According to r2SCAN meta-GGA, beryllium monosulfide (space group P4₂/mnm) has an average volume per atom of 15.1 Å³ per atom.
Experiment gives Ti (Im-3m) a volume of 17.68 Å³/atom (298 K, diffraction). According to r2SCAN meta-GGA, β-titanium has an average volume per atom of 17.2 Å³ per atom.
At the r2SCAN meta-GGA level, YbNi₄Cd (space group F-43m) (biaxial ε∥ = -1%, (111) plane) shows an average volume per atom of 13.7 Å³ per atom.
At the PET-OMat-S (machine-learned potential) level, InGa₃P₄ (space group Pm) shows an average volume per atom of 22.2 Å³ per atom.
At the HSE06 hybrid DFT level, B2 IrAl (space group Pm-3m) (-0.75% [001] uniaxial strain) shows an average volume per atom of 13.2 Å³ per atom.
According to PET-OMAD-S (machine-learned potential), Mg₄ZnO₅ (space group Immm) (at a pressure of 4 GPa) has an average volume per atom of 9.2 Å³ per atom.
At the PET-OMat-S+D3(BJ) (machine-learned potential) level, ZnPbO3 (space group R-3) shows an average volume per atom of 12.6 Å³ per atom.
At the r2SCAN meta-GGA level, AgSc2Au (space group Fm-3m) shows an average volume per atom of 19.6 Å³ per atom.
Experimentally, WO3 (P21/c) has a volume of 13.24 Å³/atom (diffraction). According to PET-OMat-S (machine-learned potential), monoclinic WO3 (space group P21/c) (remark: doubtful) has an average volume per atom of 14.4 Å³ per atom.
According to MACE-MPA-0 (machine-learned potential), rhombohedral nickel(III) fluoride (space group R-3c) has an average volume per atom of 12.4 Å³ per atom.
According to r2SCAN+D3(BJ)-ATM, L11 PdPt has an average volume per atom of 15.0 Å³ per atom.
Measurements on RuO2 (P42/mnm) find a volume of 10.46 Å³/atom (diffraction). According to r2SCAN meta-GGA, ruthenium oxide (space group P4₂/mnm) has an average volume per atom of 10.4 Å³ per atom.
At the PET-OMat-S (machine-learned potential) level, MgCu₂InGaS₅ (space group Cm) shows an average volume per atom of 20.9 Å³ per atom.
According to DFT (PBEsol), Ta₂Ru (space group P-3m1) has an average volume per atom of 16.0 Å³ per atom.
At the MACE-MPA-0 (machine-learned potential) level, Ti₃Zn₂Al (space group Cmmm) shows an average volume per atom of 15.8 Å³ per atom.
At the MACE-MPA-0 (machine-learned potential) level, YCoC₂ (space group Amm2) shows an average volume per atom of 12.2 Å³ per atom.